r2SCAN0 predicts that Na6Si3OS8 (P21/c) has a volume of 21.8 Å³ per atom.
RPBE predicts that CsCdAuS2 (Cmme) has an energy of formation of -0.73 eV per atom.
r2SCAN gives Zr5Ge3 (P63/mcm) a volume of 19.9 Å³ per atom.
r2SCAN+rVV10 gives AlTi4N3 MAX phase a volume of 11.2 Å³ per atom. In experiments on AlTi4N3 (P63/mmc), the volume is 11.33 Å³/atom (diffraction).
BLYP predicts that Re2P (Pnma) has an elastic constant C33 of 408 GPa, an elastic constant C44 of 161 GPa and an elastic constant C66 of 150 GPa.
r2SCAN predicts that rutile MgF2 (P42/mnm) (r2SCAN-D4 optimized structure) (remark: of the electrons alone, at long wavelengths) has a refractive index of 1.40 and a birefringence of 0.0125. Experiment gives it a refractive index of 1.378 (rutile) and a size of the birefringence of 0.012 (single crystal, at 589.3 nm).
LDA predicts that chalcopyrite ZnGeAs2 (I-42d) has a longitudinal speed of sound of 4.87 km/s, a transverse speed of sound of 2.79 km/s and a Debye temperature of 328 K. In experiments on ZnGeAs2 (I-42d), the transverse speed of sound is 2.73 km/s and the Debye temperature is 263 K (from elastic constants).
MS2 predicts that vacancy-ordered double perovskite Cs2TeBr6 has a volume of 37.9 Å³ per atom. In experiments on it, the volume is 35.71 Å³/atom (diffraction).
LDA predicts that ScNi (Pm-3m) has a volume of 14.6 Å³ per atom. When ScNi (Pm-3m) is measured, the volume is 15.94 Å³/atom (diffraction).
optB88-vdW predicts that Heusler Cu2MnIn has an energy of formation of 0.09 eV per atom.
OFR2 gives Na2CdGe2S6 (Cc) a volume of 23.6 Å³ per atom. Measurements on it find a volume of 23.99 Å³/atom (296 K, diffraction).
revPBE gives rock-salt CoO (Fm-3m) (remark: without LO-TO splitting) a top optical phonon of 340 cm⁻¹. Experiment gives it a highest zone-centre phonon of 363.1 cm⁻¹ (distorted rocksalt, antiferromagnetic, single crystal, 8 K, infrared reflectivity).
HSE06 predicts that monoclinic CrS (remark: in its own antiferromagnetic order) has a net moment of 0.00 μB per atom.
revTPSS predicts that matlockite-type SrClF has a volume of 19.9 Å³ per atom. When SrClF (P4/nmm) is measured, the volume is 19.74 Å³/atom (diffraction).
vdW-DF3-opt2 gives Bi4Ge3O12 (I-43d) an elastic constant C33 of 120 GPa, an elastic constant C44 of 40.9 GPa and an elastic constant C66 of 40.9 GPa. In the lab, it shows a C44 of 43.6 GPa (single crystal, 298 K).
RPBE predicts that PbB4O7 (Pmn21) has an energy of formation of -2.06 eV per atom. In the lab, it shows a formation enthalpy of -683 kcal/mol (polycrystal, 298 K, solution calorimetry).